First-principles data

ordered MoS<sub>1.5</sub>Te<sub>0.5</sub> (Cm, #8), freestanding sheet, 2L by HSE06@PBE => calculated bandgap energy 1.62 eV
TiNbN2 (P-6m2), (11-20) surface, 7.3 Å film by PBE => calculated bandgap energy 0.00 eV
monoclinic copper germanium sulfide (Cc, #9) by HSE06 => calculated bandgap energy 1.13 eV; vs observed: band gap = 1.59 eV (exciton photoluminescence)
MoCrAl (I4mm, #107) by PW91 (remark: doubtful) => calculated bandgap energy 0.00 eV
Al2GaInN4 (Pm) by GW (G₀W₀@PBE) => calculated bandgap energy 2.64 eV
NiFe, (110) surface slab, thickness: approx. 10 Å by PBE => calculated bandgap energy 0.00 eV
BaPSe<sub>3</sub> (P2<sub>1</sub>/c, #14), (010) facet, film thickness 16.3 Å by PBEsol => calculated bandgap energy 0.00 eV
K<sub>2</sub>AuAs (Cmcm, #63) by r2SCAN => calculated bandgap energy 1.23 eV